Calculated properties

| Compound | Symmetry | Case | experiment | Method | Remark | Result |
|---|---|---|---|---|---|---|
| InB2N3 | P63/mcm | - | - | HSE06 | - | calculated smallest direct gap 3.515 eV |
| WNbO5 | Pmmm | - | - | PBE | - | formation energy -2.37 eV/atom |
| SrI2 (strontium iodide) | Pnma | uniaxial strain ε = +1.5% along [100] | SrI2 (Pnma): a = 12.328, b = 4.92, c = 8.384 Å (diffraction, on the paper's own axes); unstrained SrI2 (Pbca): density 4549 kg/m³, or 4.549 g/cm³ (298 K) | PBE | - | lattice constant a 12.76 Å; lattice constant b 5.011 Å; lattice constant c 8.496 Å; density 4.174 g/cm³; mean distance to the nearest neighbour 3.350 Å; shortest distance from Sr to its first shell of neighbours 3.326 Å |
| Ta5N6 | P63/mcm | - | - | PW91 | doubtful | density of states within about 0.4 eV of the Fermi level 0.277 states/eV per atom |
| Ti4Nb4Si5Ge3 | Pm | - | - | PET-OMat-S (machine-learned potential) | - | lowest optical phonon at the zone centre (negative if imaginary) 27.30 cm⁻¹ |
| monoclinic potassium hexabromostannate | - | ε_biax = -1% in the (001) plane | - | r2SCAN | - | calculated band gap 2.20 eV |
| GeBiSbTe4 | - | 2D sheet, +1.2% in-plane biaxial strain | - | PBE | doubtful | ionization potential 5.29 eV |
| AgTaO3 (silver tantalate) | Pm-3m | ε_biax = +3% in the (001) plane | - | PBEsol | - | hole mass (harmonic mean over directions) 1.569 m_e; energy relative to the unstrained cell 31.82 meV/atom; mean in-plane stress, positive in tension 13.04 GPa |
| γ-stannous fluoride | - | +4.5% strain along [001], no Poisson relaxation | - | LDA | - | hole mass (harmonic mean over directions) 1.705 m_e |
| SnCu2Ag | Pm | +3.6% strain along [001], no Poisson relaxation | - | PBE | doubtful | energy relative to the unstrained cell 5.613 meV/atom |
| zinc-blende gallium nitride | - | uniaxial strain ε = +0.75% along [001] | unstrained GaN (zincblende, F-43m): density 6.095 g/cm³ | PBE | - | density 5.893 g/cm³; mean distance to the nearest neighbour 1.972 Å; shortest distance from Ga to its first shell of neighbours 1.972 Å; longest distance from Ga to its first shell of neighbours 1.972 Å; mean transverse strain -0.253 % |
| AlBe | P-6m2 | 4 GPa | - | LDA | - | lattice constant a 2.652 Å; lattice constant c 3.883 Å; density 2.527 g/cm³; mean distance to the nearest neighbour 2.473 Å; shortest distance from Be to its first shell of neighbours 2.473 Å; longest distance from Be to its first shell of neighbours 2.652 Å |
| Al2CoRu | I4/mmm | +2% strain along [100], no Poisson relaxation | - | PW91 | doubtful | density of states within about 0.2 eV of the Fermi level 0.546 states/eV per atom |
| Al2ScN3 | P63mc | [1-100]–[11-20] shear strain: +1.12% | - | PBEsol | - | calculated smallest direct gap 3.197 eV |
| Ta2YLaO8 | P2 | uniaxial strain ε = +1% along [010] | - | PBE | - | lattice constant a 5.231 Å; lattice constant b 5.727 Å; lattice constant c 5.413 Å; density 7.396 g/cm³; mean distance to the nearest neighbour 2.005 Å; shortest distance from La to its first shell of neighbours 2.397 Å |
| CdZnSe2 | P3m1 | -0.5% biaxial strain in the (0001) plane | - | WC | without LO-TO splitting | highest zone-center phonon 218 cm-1 |